Be3Cd3Se2Te4 (space group P3m1, #156) | PET-MAD-S 1.6 (machine-learned potential) | V/N: 27 Å3/atom
4H-germanium | HSE12s | V/N: 23 Å3/atom [experiment: Ge (Fd-3m): volume = 22.64 Å³/atom (298 K, diffraction)]
GaAl2N3 (space group P-3m1), at 12 GPa | PET-OMat-S (machine-learned potential) | V/N: 8 Å3/atom
Sn2AsS (space group R-3m) | SCAN+rVV10 | V/N: 24 Å3/atom
B3P2Bi (space group P3m1) | GGA-PBEsol | V/N: 14 Å3/atom
Pt2AgZn (space group Pmmm, #47) | SCAN | V/N: 15 Å3/atom
Ca4La2AlInO2 (space group I4/mmm) | GGA-PBEsol | V/N: 23 Å3/atom
RhAl3S6 (space group R-3, #148) | r²SCAN+SOC | V/N: 18 Å3/atom
RuIn3 (space group P42/mnm, #136), +1.6% strain applied along the [110] axis | rMS-RPBEl | V/N: 23 Å3/atom
TlGaSSe (space group P63mc), +3.6% biaxial strain in the (0001) plane | SCAN+rVV10 | V/N: 27 Å3/atom
TaNb2S2Se4 (space group P3m1, #156) | rVV10 | V/N: 22 Å3/atom
ordered Mg0.25Hg0.75S (space group P3m1, #156) | HSE | V/N: 25 Å3/atom
Zn6S3Se2Te (space group P3m1, #156) | r²SCAN | V/N: 22 Å3/atom
NiAs-type baria (space group P63/mmc, #194) | r²SCAN | V/N: 21 Å3/atom
ordered Hf0.5Ti0.5O2 (space group P2/c, #13) | PET-OMat-S (machine-learned potential) | V/N: 13 Å3/atom
GaPOS3 (space group P1, #1), -1.2% strain applied along the [001] axis | SevenNet-0 (machine-learned potential) | V/N: 21 Å3/atom
ZrNbMoPd (space group F-43m, #216) | SCAN | V/N: 17 Å3/atom
Li2TlGaTe4 (space group I-4, #82) | GGA-PBEsol | V/N: 31 Å3/atom
tin monocarbide (space group P42/mnm, #136) | GGA-PBEsol | V/N: 17 Å3/atom
SrMgCdAs2O8 (space group R3, #146) | GGA-PBEsol | V/N: 13 Å3/atom
Cu2InGa (space group P4/mmm) | HSE | V/N: 16 Å3/atom
KNaTa2O6 (space group Fm-3m), -3% biaxial strain in the (001) plane | HSE | V/N: 12 Å3/atom
ordered Zr0.5Ti0.5Se2 (space group P2/m, #10) | rVV10 | V/N: 24 Å3/atom [experiment: volume = 23.13 Å³/atom (diffraction)]
Pd7Cu (space group Fm-3m, #225) | r²SCAN+rVV10 | V/N: 14 Å3/atom